Simulation summary

paramelaconite (Cu4O3) was studied in hybrid DFT (HSE06), where its largest spin moment on one atom equals 0.694 μB. Experiment gives it an ordered moment of 0.46 μB (for Cu, on Cu²⁺, the only magnetic site, by neutron diffraction, on a natural single crystal).
Within DFT (PBEsol), a sheet of ZrSnSSe3 is found to have an energy of formation of -0.82 eV per atom.
Within vdW-DF-cx, Sb2Se2S in R3m is found to have an energy of formation of -0.32 eV per atom.
Ir2CoCr13 in P4/mmm was studied in MACE-MPA-0 (machine-learned potential) (remark: without LO-TO splitting), where its top optical phonon equals 259 cm⁻¹.